Calculated properties

PtNiGeSi in No. 6, P = 7.5 GPa | GGA-PBEsol | mean atomic volume: 13 Å^3/atom
TiNbSi4 in No. 22 | GGA-PBEsol | mean atomic volume: 14 Å^3/atom
LiGaSe2 in Ima2 | revPBE+D3(BJ) | mean atomic volume: 22 Å^3/atom [experiment: LiGaSe2 (Pna21): volume 22.98 Å³/atom (diffraction)]
PtPdNi2 in No. 47 | EAM (force field) | mean atomic volume: 13 Å^3/atom
LiNi6P4 in No. 187 | SevenNet-0 (machine-learned potential) | mean atomic volume: 12 Å^3/atom
BiSb3Te6 in No. 160, +3% biaxial strain parallel to (010) | PBE+D3(BJ) | mean atomic volume: 33 Å^3/atom
simple cubic bismuth, initial symmetry P21/m | GGA-PBE | mean atomic volume: 35 Å^3/atom [experiment: Bi (R-3m): volume 34.99 Å³/atom (4 K, diffraction)]
SrTiO3 (strontium titanate) in No. 99 | MACE-MPA-0 (machine-learned potential) | mean atomic volume: 12 Å^3/atom [experiment: SrTiO3 (Pm-3m): volume 11.91 Å³/atom (diffraction)]
scacchite (MnCl2) in R-3m | LDA (remark: not the ground state) | mean atomic volume: 21 Å^3/atom
hexagonal lithium zinc antimonide, P = 3 GPa | MACE-MPA-0 (machine-learned potential) | mean atomic volume: 20 Å^3/atom
WSSe in No. 156 | rev-vdW-DF2 | mean atomic volume: 19 Å^3/atom
KLaSn2O6 in No. 38 | GGA-PBE | mean atomic volume: 14 Å^3/atom